As measured, bulk SiO2 (P42/mnm) has an optical gap of 8.75 eV (single crystal, 290 K, optical absorption threshold).
Task: estimate the DFT-r2SCAN result for the (110) face of beta-cristobalite SiO2 in I-42d (film thickness 8.9 Å).
Answer: computed Eg (direct) 4.201 eV

Measurements on bulk Ga2O3 (β, C2/m) find a smallest direct gap of 4.9 eV (ARPES).
Task: estimate the PW91 result for the (100) face of monoclinic Ga2O3 (film thickness 12.1 Å).
Answer: computed Eg (direct) 1.896 eV

Experiment gives GaSe (P63mc) a band gap of 2.3 eV (film, 3 layers, 77 K, scanning tunnelling spectroscopy).
Q: What does HSE06@PBE give for a sheet of delta-GaSe in P63mc (1 layer)?
A: The computed Eg (direct) is 2.937 eV.

Task: estimate the HSE06@PBE result for a (110) film of HgTe (about 7 Å thick, with S for the outermost Te).
Answer: computed Eg (direct) 0.744 eV